Simulation summary

| compound | space group | system | experiment | method | remark | result |
|---|---|---|---|---|---|---|
| TaAu | No. 123 | - | - | r2SCAN+SOC | - | electronic density of states near the Fermi level (within about 0.2 eV) 0.619 states/eV per atom |
| LaCu3Al2 | No. 191 | constrained to the LaAg3Al2 lattice | - | MS-PBEl | - | electronic density of states near the Fermi level (within about 0.2 eV) 0.556 states/eV per atom |
| CaRu2BSi2 | P4/mmm | - | - | r²SCAN | - | electronic density of states near the Fermi level (within about 0.2 eV) 0.302 states/eV per atom |
| hexagonal WC | P-6m2 | +1.5% biaxial strain in the (11-20) plane, other dimensions held | - | PBEsol | - | electronic density of states near the Fermi level (within about 0.2 eV) 0.146 states/eV per atom; energy difference ΔE with respect to the unstrained lattice 13.57 meV/atom; average in-plane stress (tensile positive) 14.69 GPa |
| B35 iron monogermanide | - | - | ordered moment = 1.5 μB (B35-type hexagonal kagome (CoSn type), single crystal, for Fe, neutron scattering) | PBEsol+SOC | - | electronic density of states near the Fermi level (within about 0.2 eV) 0.834 states/eV per atom; max. atomic spin moment ms 1.466 Bohr magnetons; largest orbital moment magnitude on any atom 0.046 Bohr magnetons |
| Sr2Pt4Si3 | No. 119 | under biaxial strain of -1% in the (100) plane | - | PBEsol | - | electronic density of states near the Fermi level (within about 0.2 eV) 0.581 states/eV per atom; energy difference ΔE with respect to the unstrained lattice 2.039 meV/atom; average in-plane stress (tensile positive) -1.678 GPa |
| MoRhNi2 | P4/mmm | - | - | r2SCAN+SOC | - | electronic density of states near the Fermi level (within about 0.2 eV) 0.857 states/eV per atom; max. atomic spin moment ms 0.648 Bohr magnetons; largest orbital moment magnitude on any atom 0.025 Bohr magnetons |
| Ti2Ga | No. 63 | - | - | PBEsol | - | electronic density of states near the Fermi level (within about 0.2 eV) 0.999 states/eV per atom |
| Ba6CaAu | I4/mmm | - | - | r²SCAN | - | electronic density of states near the Fermi level (within about 0.2 eV) 1.276 states/eV per atom |
| NdPt2SiGe | I4mm | - | - | PBEsol | doubtful: the average over energy may be far from the value at the Fermi level itself, and can even change the other way | electronic density of states near the Fermi level (within about 0.2 eV) 1.573 states/eV per atom |
| Ta8V | No. 139 | - | - | PBEsol | - | electronic density of states near the Fermi level (within about 0.2 eV) 1.397 states/eV per atom |
| NiPd3Ge4 | Pm | - | - | r²SCAN | - | electronic density of states near the Fermi level (within about 0.2 eV) 0.280 states/eV per atom |